DFT results

- In2GaSe3 (C2/m, No. 12), under biaxial strain of -4.5% in the (001) plane, other dimensions fixed: PBE+D3(BJ) energy relative to the unstrained cell 46.15 meV/atom, mean in-plane stress, positive in tension -7.182 GPa
- SnSeTe, ultrathin sheet, using the WSeTe cell parameters: PBEsol (remark: doubtful) density of states within about 0.2 eV of the Fermi level 0.489 states/eV per atom
- CsKCoF5 (Cmcm, No. 63): PBE+U magnetic moment 0.00 μB per atom
- CuCo7 (P4/mmm, No. 123): EAM (force field) lowest optical phonon at the zone centre (negative if imaginary) 74.79 cm⁻¹
- Nb2W2Mo (C2/m, No. 12), (001) plane strained biaxially by -1%: LDA lattice constant a 12.93 Å, lattice constant b 4.443 Å, lattice constant c 2.785 Å, density 13.61 g/cm³, mean distance to the nearest neighbour 2.679 Å, shortest distance from Mo to its first shell of neighbours 2.695 Å
- Zr3TiSe8 (Pmm2, No. 25): LDA hole mass (harmonic mean over directions) 0.254 m_e
- PtNi6Al (P4/mmm): PBE magnetic moment 0.27 μB per atom
- cubic TiO2 (Fm-3m, No. 225): AM05 computed band gap 1.08 eV; vs observed: TiO2 (TiO2(B)): band gap 3.0 eV (n-type)
- NaLiGa2Se4 (C222_1, No. 20), uniaxial strain ε = +0.5% along [010]: PBEsol longest distance from Li to its first shell of neighbours 2.641 Å, mean transverse strain -0.118 %
- MgGeO3 ilmenite: HSE06@PBE computed smallest direct gap 6.151 eV; vs observed: MgGeO3 (Pbca): optical gap 5.68 eV (polycrystal, 295 K, diffuse reflectance)
- Cs2NaCrF6 (Fm-3m, No. 225): PBE shear modulus (Hill average) 17.24 GPa, Young's modulus (Hill average) 44.63 GPa, elastic constant C11 50.75 GPa, elastic constant C12 28.90 GPa, elastic constant C44 23.40 GPa, largest spin moment on one atom 2.809 μB
- Sr3ZrTi2O9 (P-3m1), +2.25% shear strain between [11-20] and [0001]: mBJ computed band gap 3.21 eV
- Ge3Si3Sb8 (Pm, No. 6): LDA (remark: doubtful) density of states within about 0.4 eV of the Fermi level 0.318 states/eV per atom
- NaCl-type SnSb: PET-OMat-S (machine-learned potential) volume 29.5 Å³ per atom; vs observed: volume 28.79 Å³/atom (diffraction)
- Ruddlesden-Popper Ba2SnO4 (I4/mmm, No. 139): PET-OMat-S (machine-learned potential) volume 17.1 Å³ per atom; vs observed: volume 16.17 Å³/atom (diffraction)
- TaWC2 (Fd-3m, No. 227): PBE density 14.87 g/cm³, mean distance to the nearest neighbour 2.209 Å, lattice constant a 8.857 Å
- AuGa2 (Fm-3m, No. 225): PBEsol density of states within about 0.2 eV of the Fermi level 0.307 states/eV per atom, mean Fermi velocity 11.17 10⁵ m/s, shear modulus (Hill average) 18.85 GPa, Young's modulus (Hill average) 52.76 GPa, elastic constant C11 102.6 GPa, elastic constant C12 79.55 GPa
- TiVO4 (Pc): MACE-MPA-0 (machine-learned potential) shear modulus (Hill average) 74.19 GPa, Young's modulus (Hill average) 191.8 GPa, Poisson's ratio (Hill average) 0.293, longitudinal speed of sound in a polycrystal 7.716 km/s, transverse speed of sound in a polycrystal 4.176 km/s, elastic Debye temperature 631.8 K
- Co2Ti2SiGe (P-6m2, No. 187), using the Co2Ni2SiGe cell parameters: r²SCAN magnetic moment 0.67 μB per atom
- SnGe2SiO8 (C2/m), +0.5% biaxial strain in the (001) plane: MACE-MPA-0 (machine-learned potential) volume 10.0 Å³ per atom
- MoSi2-type Hf2Cu, (001) plane strained biaxially by +1.6%: r²SCAN density of states within about 0.2 eV of the Fermi level 0.509 states/eV per atom, mean Fermi velocity 3.808 10⁵ m/s, energy relative to the unstrained cell 5.170 meV/atom, mean in-plane stress, positive in tension 2.846 GPa
- MnAu2 (I4/mmm, No. 139), at a pressure of 10 GPa: LDA computed band gap 0.00 eV
- Hf3S4Se2 (P-3m1, No. 164), +2.25% shear, axes [0001] and [1-100]: HSEsol computed smallest direct gap 1.678 eV
- Sb2Se3, ultrathin sheet: PBE0@PBE electron affinity 3.85 eV
- Ge2Bi2Se2Te3 (Cm, No. 8): PBEsol computed band gap 0.20 eV
- In2GaAlSe6 (P-6m2, No. 187): r²SCAN bulk modulus 67 GPa
- Ba2TiSnO6 (P4/mmm), -1% uniaxial strain along [001]: r²SCAN computed smallest direct gap 3.287 eV
- NbMoS3Se, ultrathin sheet: PBE mean distance to the nearest neighbour 2.451 Å, height between the outermost atoms 3.268 Å, lattice constant a 3.313 Å, lattice constant b 5.738 Å, mean distance from the Mo site to its 6 nearest neighbours 2.470 Å
- KTaO3 (Pm-3m, No. 221), (001) plane strained biaxially by -1%: GW (G0W0 from PBE) computed smallest direct gap 3.901 eV; vs observed: unstrained KTaO3 (Pm-3m): smallest direct gap 4.35 eV (single crystal, spectroscopic ellipsometry)
- Cs2AuPCl6 (P4/mmm): PBEsol formation energy -1.11 eV per atom
- cubic SrRuO3 (Pm-3m, No. 221): r²SCAN (remark: doubtful: it includes the strain energy of another functional's geometry) energy relative to the Imma structure 22.64 meV/atom
- AlB2-type VB2 (P6/mmm): r²SCAN lattice constant a 2.987 Å, lattice constant c 3.017 Å, density 5.168 g/cm³, mean distance to the nearest neighbour 1.914 Å; vs observed: a = 2.998, c = 3.056 Å (295 K, diffraction), density 5.1 g/cm³ (AlB2 type, X-ray density)